Computed values

cubic ZrIrCuAl (F-43m) was studied in r²SCAN, where its shear elastic modulus equals 36.5 GPa, its Young's modulus equals 102 GPa, its Poisson's ratio σ equals 0.40, its density equals 9.99 g cm⁻³, its incompressibility K equals 178 GPa and its universal anisotropy index (5G_V/GR + KV/KR − 6) equals 0.19.

alpha-BBO (barium metaborate) was studied in r²SCAN, where its shear elastic modulus equals 15.9 GPa, its Young's modulus equals 42.9 GPa, its Poisson's ratio σ equals 0.35, its density equals 3.72 g cm⁻³, its incompressibility K equals 37.6 GPa and its universal anisotropy index (5G_V/GR + KV/KR − 6) equals 5.3. Measurements on BaB2O4 (β, R3) find a shear modulus of 11 GPa, a Young's modulus of 30 GPa and a bulk modulus of 60.6 GPa. Measurements on BaB2O4 (β, R3c) find a density of 3.85 g/cm³ (calculated from X-ray cell, X-ray diffraction). Measurements on BaB2O4 (phase not stated) find a Poisson's ratio of 0.41.

MnGeO3 (Pmma) was studied in r2SCAN+U, where its shear elastic modulus equals 76.7 GPa, its Young's modulus equals 203 GPa, its Poisson's ratio σ equals 0.32, its density equals 5.67 g cm⁻³, its incompressibility K equals 192 GPa and its universal anisotropy index (5G_V/GR + KV/KR − 6) equals 2.1. Experiment gives MnGeO3 (orthopyroxene (enstatite type), Pbca) a density of 4.777 g/cm³ (X-ray lattice constants).

tetragonal CaAu2SnGe (P4/nmm) was studied in r²SCAN, where its shear elastic modulus equals 19.3 GPa, its Young's modulus equals 53.4 GPa, its Poisson's ratio σ equals 0.39, its density equals 9.35 g cm⁻³, its incompressibility K equals 76.2 GPa and its universal anisotropy index (5G_V/GR + KV/KR − 6) equals 0.18.

Within r²SCAN, pyrite-type GeN2 is found to have a shear elastic modulus of 250 GPa, a Young's modulus of 574 GPa, a Poisson's ratio σ of 0.15, a density of 6.53 g cm⁻³, an incompressibility K of 274 GPa and a universal anisotropy index (5G_V/GR + KV/KR − 6) of 0.10. Experiment gives GeN2 (Pa-3) a bulk modulus of 284 GPa.

Cu2Ge3O8 (C2/m) was studied in r²SCAN, where its shear elastic modulus equals 78.7 GPa, its Young's modulus equals 204 GPa, its Poisson's ratio σ equals 0.29, its density equals 5.87 g cm⁻³, its incompressibility K equals 157 GPa and its universal anisotropy index (5G_V/GR + KV/KR − 6) equals 1.2.

hexagonal GaAlTe2 (P-6m2) was studied in r2SCAN+rVV10, where its shear elastic modulus equals 16.3 GPa, its Young's modulus equals 40.3 GPa, its Poisson's ratio σ equals 0.24, its density equals 4.74 g cm⁻³, its incompressibility K equals 21.9 GPa and its universal anisotropy index (5G_V/GR + KV/KR − 6) equals 2.3.

monoclinic PtSnF6 (C2/m) was studied in r2SCAN+rVV10, where its shear elastic modulus equals 12.8 GPa, its Young's modulus equals 34.6 GPa, its Poisson's ratio σ equals 0.35, its density equals 6.27 g cm⁻³, its incompressibility K equals 32.6 GPa and its universal anisotropy index (5G_V/GR + KV/KR − 6) equals 7.5.

orthorhombic caesium tetrachlorocuprate (Pnma) was studied in r2SCAN+rVV10, where its shear elastic modulus equals 6.3 GPa, its Young's modulus equals 16.7 GPa, its Poisson's ratio σ equals 0.33, its density equals 3.54 g cm⁻³, its incompressibility K equals 16.8 GPa and its universal anisotropy index (5G_V/GR + KV/KR − 6) equals 1.3. In experiments on Cs2CuCl4 (Pnma), the bulk modulus is 15 GPa.

Within r²SCAN, CsSbO2 (C2/c) is found to have a shear elastic modulus of 12.6 GPa, a Young's modulus of 32.3 GPa, a Poisson's ratio σ of 0.28, a density of 4.94 g cm⁻³, an incompressibility K of 19.6 GPa and a universal anisotropy index (5G_V/GR + KV/KR − 6) of 3.6.

Within r2SCAN+rVV10, Ba2AlTe4 (P21/m) is found to have a shear elastic modulus of 15.6 GPa, a Young's modulus of 39.7 GPa, a Poisson's ratio σ of 0.28, a density of 5.29 g cm⁻³, an incompressibility K of 28.8 GPa and a universal anisotropy index (5G_V/GR + KV/KR − 6) of 1.8.

Within r²SCAN, tetragonal TaMo8 (I4/mmm) is found to have a shear elastic modulus of 124 GPa, a Young's modulus of 322 GPa, a Poisson's ratio σ of 0.30, a density of 11 g cm⁻³, an incompressibility K of 266 GPa and a universal anisotropy index (5G_V/GR + KV/KR − 6) of 0.23.

Within r²SCAN, Sr5NbN5 (Pbcm) is found to have a shear elastic modulus of 36.9 GPa, a Young's modulus of 95.6 GPa, a Poisson's ratio σ of 0.30, a density of 4.74 g cm⁻³, an incompressibility K of 78.4 GPa and a universal anisotropy index (5G_V/GR + KV/KR − 6) of 0.40.

Within r²SCAN, orthorhombic Y4As3P (Cmmm) is found to have a shear elastic modulus of 58.9 GPa, a Young's modulus of 143 GPa, a Poisson's ratio σ of 0.21, a density of 5.23 g cm⁻³, an incompressibility K of 83.4 GPa and a universal anisotropy index (5G_V/GR + KV/KR − 6) of 0.40.

Within r²SCAN, orthorhombic Sc2AuSi (Amm2) is found to have a shear elastic modulus of 55.6 GPa, a Young's modulus of 142 GPa, a Poisson's ratio σ of 0.27, a density of 6.68 g cm⁻³, an incompressibility K of 102 GPa and a universal anisotropy index (5G_V/GR + KV/KR − 6) of 0.73.

orthorhombic Hf2TiNiRh2Al3 (Amm2) was studied in r²SCAN, where its shear elastic modulus equals 70.0 GPa, its Young's modulus equals 184 GPa, its Poisson's ratio σ equals 0.31, its density equals 8.77 g cm⁻³, its incompressibility K equals 163 GPa and its universal anisotropy index (5G_V/GR + KV/KR − 6) equals 0.93.